Computed values

crystal & symmetry & case & measured & functional & remark & result \\
\hline
trigonal Cd1 Hg1 S1 Se1 & No. 156 & - & - & LAK & - & effective mass of electrons 0.06 m0 \\
α-Sr2VO4 & I4/mmm & - & a = 3.837, c = 12.543 Å (powder, 280 K, high-resolution synchrotron XRD) & r2SCAN & - & lattice parameter a 3.795 Å; c-axis lattice parameter 12.70 Å \\
rhombohedral O9 Te4 & No. 148 & $\mathrm{As_{Te}}$ center (6-fold site), substituted fraction x = 1/8 & - & r2SCAN+D3(BJ) & - & lattice parameter a 9.233 Å; c-axis lattice parameter 14.18 Å; average of the 6 shortest interatomic distances from the doping site 1.834 Å; relative change in volume per atom -3.834 % \\
hexagonal Pt3 Ti2 Zr3 & No. 193 & $\mathrm{Zr_{i}}^{0}$ center, 32-atom simulation cell & - & LDA & - & DOS within ~0.4 eV of E$_F$ 1.094 states/eV per atom \\
monoclinic Ga1 Ir2 & No. 10 & $\mathrm{H_{i}}^{0}$ center, Ga-rich limit, 24-atom supercell & - & r2SCAN & - & defect formation energy 0.67 eV \\
LiMgCl2Br & P21/m & (100) surface, 12.5 Å film & - & rVV10 & - & surface energy per unit area 0.35 J m-2 \\
trigonal Nb1 S5 Te3 W3 & No. 156 & $\mathrm{V_{Te}}^{0}$ center (site 3 of 3), vs. pure elements, 36 atoms/cell & - & MACE-MPA-0 (machine-learned potential) & doubtful: it includes the strain energy of another functional's geometry & defect formation energy 0.94 eV \\
tetragonal Sb1 Sc1 Y1 & No. 129 & (100) slab, film thickness 10.7 Å & - & HSE06 & - & calculated band-gap energy 0.00 eV \\
cubic Li3 Mg1 & No. 221 & $\mathrm{Pb_{Li}}$ center, substituted fraction x = 1/24 & - & LDA & - & DOS within ~0.4 eV of E$_F$ 0.420 states/eV per atom \\
L12 VPd$_3$ & - & $\mathrm{Ti_{V}}$ center, substituted fraction x = 1/8 & - & PBEsol+DMFT & - & largest persistent d-electron local moment in the paramagnet 1.697 μB; largest instantaneous d-shell magnetic moment 2.408 μB \\
tetragonal Ge2 Hf1 Ti2 & No. 127 & - & - & PET-OMAD-S (machine-learned potential) & - & lowest q = 0 optical phonon frequency ν$_{opt}$ (minus sign if imaginary) 80.18 1/cm \\
tetragonal Cl2 Cs2 F4 Pt1 & No. 139 & - & - & HSE03 & - & calculated widest gap in the density of states around E$_F$ 3.251 eV; calculated ε(lowest unoccupied) − ε(highest occupied) 3.251 eV \\
Ir2CuAl4 & R-3m & (10-11) surface, 10.8 Å film & - & HLE17 & - & work function 4.86 eV \\
monoclinic Bi1 Sc2 Te1 & No. 12 & - & - & r2SCAN+SOC & - & DOS within ~0.4 eV of E$_F$ 0.604 states/eV per atom \\
rhombohedral Bi2 Po3 & No. 166 & sheet, 1L & - & HSEsol & - & EA 4.45 eV \\
orthorhombic ordered Cd$_{0.5}$Hg$_{0.5}$As$_2$ & No. 22 & - & - & WC & - & DOS within ~0.4 eV of E$_F$ 0.129 states/eV per atom \\
triclinic Re1 S4 Ta1 & No. 2 & - & - & HSE06+D3(BJ) & - & DOS within ~0.4 eV of E$_F$ 0.111 states/eV per atom \\
cubic Ir7 Si6 Ti4 & No. 229 & $\mathrm{Nb_{Ti}}$ center, substituted fraction x = 1/8 & - & LDA & doubtful: it includes the strain energy of another functional's geometry & substitution energy 1.20 eV \\
monoclinic Al3 Sr2 Zn1 & No. 8 & $\mathrm{La_{Sr}}$ center (site 2 of 2), substituted fraction x = 1/8 & - & optB88-vdW & - & DOS within ~0.4 eV of E$_F$ 0.419 states/eV per atom \\
rhombohedral Al2 Ca1 Pt7 Sr2 & No. 166 & - & - & r2SCAN+SOC & - & DOS within ~0.4 eV of E$_F$ 0.391 states/eV per atom \\
rhombohedral Nb1 Te8 Zr3 & No. 166 & sheet, 1L & - & HSE06+D3(BJ) & doubtful & DOS within ~0.2 eV of E$_F$ 0.190 states/eV per atom \\
orthorhombic Pb3 S1 Te3 Zn1 & No. 38 & - & - & PET-OMat-S (machine-learned potential) & without LO-TO splitting & highest optical phonon frequency at Γ 202 1/cm \\
orthorhombic Mo1 Ta1 Te4 & No. 31 & - & - & rVV10 & - & average volume per atom 27.1 Å³/atom \\
Pd8AuSn2 & Immm & (001) surface, 17.9 Å film & - & r2SCAN & - & surface energy per unit area 1.49 J m-2 \\
orthorhombic Co1 Ru1 Ta1 Ti1 & No. 47 & $\mathrm{Mn_{Ta}}$ center, substituted fraction x = 1/8 & - & PBEsol & - & DOS within ~0.4 eV of E$_F$ 0.806 states/eV per atom; spin polarisation near the Fermi level 11.58 %; total magnetization of the cell 14.47 μB; maximum atom-resolved spin moment 3.455 μB \\
monoclinic Co4 Pt3 Rh1 & No. 12 & (010) slab, film thickness 4.0 Å & - & r2SCAN & - & surface energy per unit area 2.21 J m-2 \\
monoclinic Ni1 O4 W1 & No. 14 & (010) slab, film thickness 4.7 Å & - & BEEF-vdW & - & net magnetization 0.33 μB/atom \\
monoclinic Ag1 Cs1 S3 Te1 & No. 14 & (001) slab, film thickness 12.2 Å & - & vdW-DF3-opt1 & - & ionization potential (IP) 4.63 eV \\
tetragonal Pd1 Rh8 & No. 139 & (110) slab, film thickness 11.4 Å & - & HSE06 & - & DOS within ~0.2 eV of E$_F$ 1.003 states/eV per atom \\
hexagonal Ag3 Mg3 Pd2 & No. 189 & (10$\bar{1}$0) slab, film thickness 6.3 Å & - & mBEEF & doubtful & DOS within ~0.2 eV of E$_F$ 0.329 states/eV per atom \\
NiIn2 & Fddd & (010) surface, 4.7 Å film & - & HSE06 & doubtful: the k-mesh, or the interpolation on it, may be too coarse & work function 4.11 eV \\
PdGa3 & - & (100) film, about 8 Å thick, with Si for the outermost Ga & - & HSE06 & doubtful & DOS within ~0.2 eV of E$_F$ 0.246 states/eV per atom \\